First-principles data

Li2BeZnAs2 (P-4m2) by HSE06 hybrid DFT => theoretical least direct gap 1.82 eV
layered perovskite strontium pyroniobate (Cmc2_1) by HSE06 hybrid DFT => theoretical least direct gap 4.41 eV; vs lab value: band gap = 4.0 eV (layered perovskite)
SrZnSn2O6 (R3) by HSE06 hybrid DFT => theoretical least direct gap 3.20 eV, density 6.52 g/cm³
Tl4(I2)(IO3)2I2 (P-1) by r2SCAN+rVV10 => theoretical least direct gap 1.71 eV
potassium tetraiodopalladate (P4/mmm) by HSE06 hybrid DFT => theoretical least direct gap 1.92 eV
potassium aurate (Cmcm) by r2SCAN meta-GGA => theoretical least direct gap 2.34 eV
Re3BeAlSi4 (Cm) by r2SCAN meta-GGA => theoretical least direct gap 0.52 eV
Sb2SiS2F6 (C2) by HSE06 hybrid DFT => theoretical least direct gap 3.17 eV
MgHfN2 (R-3m) by HSE06 hybrid DFT => theoretical least direct gap 3.48 eV, density 8.55 g/cm³, energy above competing phases 14 meV/atom
LuCuTe2 (Pnma) by HSE06 hybrid DFT => theoretical least direct gap 1.14 eV
CaCuAs (P6_3/mmc) by HSE06 hybrid DFT => theoretical least direct gap 1.28 eV
NaHfF5 (C2/c) by HSE06 hybrid DFT => theoretical least direct gap 9.07 eV
TaSeF3 (Imm2) by HSE06 hybrid DFT => theoretical least direct gap 3.43 eV
ZnGa2GeN4 (I-42m) by HSE06 hybrid DFT => theoretical least direct gap 3.00 eV, density 6.10 g/cm³, energy above competing phases 9 meV/atom; vs lab value: ZnGa2GeN4 (alloy, P63mc): band gap = 3.02 eV
BaHgTiSe4 (I-4) by HSE06 hybrid DFT => theoretical least direct gap 1.13 eV
α-MgH2 (P42/mnm) by HSE06 hybrid DFT => theoretical least direct gap 5.78 eV, density 1.45 g/cm³, energy above competing phases -219 meV/atom; vs lab value: density = 1.45 g/cm³
NaSnAs (P6_3mc) by HSE06 hybrid DFT => theoretical least direct gap 1.36 eV; vs lab value: smallest direct gap = 0.76 eV (powder, diffuse reflectance)
Li3Al2Nb3O12 (R3) by HSE06 hybrid DFT => theoretical least direct gap 4.27 eV
Zr(SCN)2Cl2 (P-1) by r2SCAN+D4 => theoretical least direct gap 1.99 eV
half-Heusler TaPtGa by HSE06 hybrid DFT => theoretical least direct gap 1.65 eV, density 13.62 g/cm³
yttrium fluoroselenide (Pmmn) by HSE06 hybrid DFT => theoretical least direct gap 3.53 eV
GaAcO3 (R-3c) by HSE06 hybrid DFT => theoretical least direct gap 4.98 eV
TlNi2S3 (P-3m1) by HSE06 hybrid DFT => theoretical least direct gap 0.83 eV
Ca2SnSe4 (Cmmm) by HSE06 hybrid DFT => theoretical least direct gap 1.19 eV
Bi3GaSe6 (C2) by r2SCAN+rVV10 => theoretical least direct gap 1.22 eV
S3O8 (P1) by HSE06 hybrid DFT => theoretical least direct gap 6.23 eV
Ti2PoO6 (P-31m) by HSE06 hybrid DFT => theoretical least direct gap 2.78 eV
K2ZrH6 (P-62m) by HSE06 hybrid DFT => theoretical least direct gap 4.99 eV
CsNbS3 (P6_3mc) by HSE06 hybrid DFT => theoretical least direct gap 1.14 eV
ZnHf(BO3)2 (R-3) by HSE06 hybrid DFT => theoretical least direct gap 6.66 eV
wolframite-type scandium niobate by HSE06 hybrid DFT => theoretical least direct gap 5.17 eV; vs lab value: band gap = 4.8 eV (monoclinic wolframite-type, powder, UV-vis diffuse reflectance)
calcium fluorosilicate (Fm-3m) by HSE06 hybrid DFT => theoretical least direct gap 9.72 eV